formula, symmetry, system, lab value, theory, remark, result
Rb2AsF5, I4mm, on the lattice of Cs2AsF5, -, r2SCAN, without LO-TO splitting, highest zone-center phonon frequency 603 cm-1
CsInS2, R-3m, -, -, vdW-DF2, -, elastic constant C33 75.53 GPa; elastic constant C44 20.07 GPa; Poisson's ratio (Hill average) 0.315; longitudinal speed of sound in a polycrystal 3.677 km/s; transverse speed of sound in a polycrystal 1.911 km/s; elastic Debye temperature 204.2 K
triclinic AsSe₃S₂F, P1, -, -, r2SCAN+D3(BJ), -, mean electronic relative permittivity 6.142; long-wavelength refractive index (mean over directions) 2.478
orthorhombic Ti₃N, Cmmm, -, -, HSE06, -, density of states within about 0.2 eV of the Fermi level 0.377 states/eV per atom; mean Fermi velocity 4.119 10⁵ m/s
TiPdSn, P63/mmc, -, -, LAK, -, calculated band gap 0.00 eV
HfSn2GeO8, Cmm2, -, -, r2SCAN+D3(BJ), -, static dielectric constant 14.5
monoclinic germanium, C2/m, -, "Ge (Fd-3m): volume 22.64 Å³/atom (298 K, diffraction)", LDA, -, volume 22.7 Å³/atom
rhombohedral CoRu₃Nb₂, R3̄m, -, -, MACE-MPA-0 (machine-learned potential), -, bulk modulus 235 GPa
trigonal Hf₄Se₃S₅, P3m1, -, -, mBEEF, doubtful: it includes the strain energy of another functional's geometry, formation energy -1.59 eV/atom
cubic Ni₃Mo, Pm3̄n, -, -, HSE06, -, shear modulus (Hill average) 65.61 GPa; Young's modulus (Hill average) 181.2 GPa; elastic constant C11 483.5 GPa; elastic constant C12 137.0 GPa; elastic constant C44 29.53 GPa; Poisson's ratio (Hill average) 0.380
1T-tantalum disulfide, P3̄m1, uniaxially strained by +2.4% along [112̄0], unstrained TaS2 (Fmm2): volume 35.06 Å³/atom (diffraction), HSE06+D3(BJ), -, volume 18.3 Å³/atom
monoclinic WYN₃, P2₁/m, -, -, PET-MAD-S 1.6 (machine-learned potential), -, volume 15.6 Å³/atom
trigonal LuKSe₂, P3̄m1, -, -, PET-MAD-S 1.6 (machine-learned potential), -, volume 28.2 Å³/atom
tetragonal Al₂ZnCuAu₂Sc₂, P4̄m2, -, -, LDA, -, density of states within about 0.2 eV of the Fermi level 0.244 states/eV per atom
rhombohedral PtCoH₆, R3̄, -, -, HSE06, -, net magnetic moment 0.12 μB/atom
triclinic Al₂Cl₂IBr₃, P1, -, -, vdW-DF3-opt1, -, energy of mixing from AlClBr2 and AlClI2 in the P1 structure 5.403 meV/atom